According to PBEsol, HfPtCuIn [F4̄3m] has a lowest zone-center optical phonon frequency (negative if imaginary) of 96.46 cm-1, an EPC constant λ of 0.547 and an electron MFP at 300 K of 3.911 nm.
At the PBEsol level, CuGaC₄N₄ [P4̄3m] (+1.5% [111] uniaxial strain) (remark: without LO-TO splitting) shows a highest Γ-point phonon frequency of 2236 cm-1.
At the PET-MAD-S 1.6+D3(BJ) (machine-learned potential) level, Cd₇S₂Se₃Te₂ [R3m] shows a lowest zone-center optical phonon frequency (negative if imaginary) of 18.53 cm-1, a lattice thermal conductivity at 300 K, averaged over x, y and z of 3.279 W/mK, a basal-plane (⊥ c) lattice thermal conductivity at T = 300 K of 3.389 W/mK, a κph ∥ c at 300 K of 3.059 W/mK and an isotopically pure lattice thermal conductivity κ_pure at 300 K, averaged over x, y and z of 3.332 W/mK.
At the LAK level, Al₃PAs₂ [P3m1] shows a calculated electronic band gap of 2.19 eV.
At the PET-OMat-S (machine-learned potential) level, Co7Al [Fm-3m] shows an aggregate compressional wave velocity VP of 5.515 km/s, a polycrystalline transverse sound velocity of 3.030 km/s and a Debye temperature ΘD from the average sound velocity of 451.2 K.
According to HISS, PdNi2Ga [P4/mmm] (remark: doubtful: the cell isn't fully relaxed) has a calculated electronic band gap of 0.00 eV.
According to HSE06, NaSiH [P2₁/m] has a formation energy per atom of -0.07 eV atom⁻¹.
According to OFR2, Mg2B [R-3m] has a formation energy per atom of -0.07 eV atom⁻¹.
According to PBEsol, In₄GaP₄As [Imm2] has a directionally averaged hole effective mass (harmonic mean) of 0.098 mₑ.
According to r2SCAN, Ni₅Au [P4/mmm] has a formation energy per atom of 0.10 eV atom⁻¹.
According to vdW-DF2, Ag₂NaLiZn₂Se₄ [C222] (at the lattice parameters of K₂NaLiZn₂Se₄) has a mean density of states in a window of roughly ±0.2 eV centred on EF of 0.152 states/eV per atom.
At the PBEsol level, MgZnTl₂F₆ [Fm3̄m] shows an arithmetic mean of the Voigt and Reuss shear moduli of 34.22 GPa, an isotropic Young's modulus in the Voigt–Reuss–Hill (VRH) scheme of 89.84 GPa, a maximum zone-centre phonon frequency ω_max of the modelled cell of 458.7 cm-1, an energy of mixing ΔE_mix (reference states: MgTlF₃ and ZnTlF₃, both in space group Pm3̄m) of 1.403 meV/atom, a ν (Hill average) of 0.313 and an aggregate compressional wave velocity VP of 4.119 km/s.
According to HSE12s, ZrTi₂Pt₃GeSi₂ [Cm] has a calculated electronic band gap of 1.58 eV.
At the PET-OMat-S (machine-learned potential) level, W₂RuPt₃Ni₂ [Fmmm] shows a formation energy per atom of -0.07 eV atom⁻¹.
According to HISS, Mo₃AlGa₂Sb₃ [Fmm2] ((100)-plane biaxial strain: -0.8%) has a calculated electronic band gap of 0.00 eV.
According to r2SCAN, Rb₂TeI₆ (rubidium hexaiodotellurate) [Fm3̄m] has a V/N of 45.3 Å3/atom.
At the r2SCAN+SOC level, TiVC [P2₁/m] shows a calculated electronic band gap of 0.00 eV.
At the PBEsol level, Zn₃Sc₂O₆ [R3m] shows a bulk elastic modulus of 155 GPa.
At the PBEsol level, NbVF6 [I4/mmm] (+4.5% biaxial strain in the (001) plane) shows a perpendicular strain ε⊥ along the (001) normal of -0.545 %.
At the optB88-vdW level, PdSnBi2 [Cmmm] (remark: doubtful) shows an average Fermi velocity of 7.923 10⁵ m/s.
According to PBEsol, Ba₂Ag [R3̄m] has an elastic stiffness coefficient c13 of 8.47 GPa, an elastic stiffness coefficient c33 of 11.47 GPa, an elastic stiffness coefficient c44 of 6.15 GPa, a polarization-averaged intraband plasma energy of 2.960 eV, a Drude ħω_p (ab-plane component) of 2.912 eV and a Drude plasma energy ħω_p along the c axis of 3.054 eV.
At the PBEsol level, Rh₄As₄Te₃S [Cm] shows a V/N of 19.2 Å3/atom.
At the PBEsol level, AgZrZnSn [Pmmm] shows a lowest zone-center optical phonon frequency (negative if imaginary) of 85.18 cm-1, an EPC constant λ of 0.263 and an electron MFP at 300 K of 11.48 nm.
According to HSE06, Y₂AgCu [P4/mmm] has a V/N of 22.9 Å3/atom.
According to PBEsol, ZnV₂O₆ (zinc metavanadate) [C2] (remark: doubtful: this method may have relaxed the cell to another structure than the given one) has a calculated lowest direct bandgap of 2.553 eV. Experimentally, ZnV2O6 (C2/m) has a smallest direct gap of 2.6 eV (powder, diffuse reflectance).
At the PBEsol level, AlIn₃N₄ [P4̄3m] shows a V/N of 14.1 Å3/atom.
According to SOGGA, TaNb₂IrNi₂ [I4/mmm] has a formation energy per atom of -0.28 eV atom⁻¹.
According to vdW-DF2, CoSiP₂ [C2] has a mean density of states in a window of roughly ±0.4 eV centred on EF of 0.610 states/eV per atom.
At the rVV10 level, WOI4 [I4/m] shows a formation energy per atom of -0.99 eV atom⁻¹.
According to r2SCAN+D3(BJ), RbNaMgO2 [C2/c] (+1.5% biaxial strain in the (001) plane) (remark: without LO-TO splitting) has a highest Γ-point phonon frequency of 570 cm-1.
At the PBEsol level, chalcopyrite magnesium silicon arsenide shows a formation energy per atom of -0.29 eV atom⁻¹.
According to SCAN+rVV10, Hf₂TiRu₃Fe₃Si₃ [Imm2] (remark: doubtful: it includes the strain energy of another functional's geometry) has a formation energy per atom of -0.73 eV atom⁻¹.